Calculated properties

compound  space group  case  measured  method  remark  result
monoclinic C$_{13}$H$_{11}$Br$_{2}$N$_{2}$Sb  Cm  +2% biaxial strain in the (001) plane  C13H11Br2N2Sb (Cm): a = 7.781, b = 16.546, c = 5.573 Å (single crystal, 120 K, single-crystal X-ray diffraction, on the paper's own axes)  DFT (r2SCAN)  -  a-axis lattice constant 8.173 angstrom; lattice parameter b 16.92 angstrom; cell length c 5.623 angstrom; density 2.051 g/cm³; avg. NN distance r$_{NN}$ 1.289 angstrom; shortest bond length from N to its first coordination sphere 1.327 angstrom
monoclinic Mn$_{3}$IrRhSe$_{8}$  Cm  at 4 GPa  -  DFT (r2SCAN)  not the ground state  mean density of states in a window of roughly ±0.4 eV centred on E$_{F}$ 0.424 states/eV per atom; spin polarization near the Fermi level 24.02 %; largest local magnetic moment (spin contribution) 3.886 Bohr magnetons
rhombohedral Lu$_{6}$TaO$_{12}$  R-3  -1% biaxial strain in the (0001) plane  -  PET-OMat-S (machine-learned potential)  -  V/N 13 Å^3/atom
trigonal HfSnPtSe$_{6}$  P3m1  -  -  r²SCAN+rVV10  -  theoretical bandgap energy 0.3 eV
Sc4SeO2  R-3m  -  -  SevenNet-0 (machine-learned potential)  doubtful: it relaxed to a cell whose proportions differ from the given one's by over 8%; without LO-TO splitting  ω$_{max}$(Γ) 401 cm⁻¹
rhombohedral Sn$_{5}$Se$_{6}$  R-3m  +2% biaxial strain in the (0001) plane  -  DFT (LDA)  -  theoretical bandgap energy 0.0 eV
VWIn  P3m1  -  -  DFT (LDA)  -  mean density of states in a window of roughly ±0.2 eV centred on E$_{F}$ 0.320 states/eV per atom; average v$_{F}$ 4.518 10⁵ m/s
SnSi2  Pmna  -  -  OFR2  -  theoretical bandgap energy 0.0 eV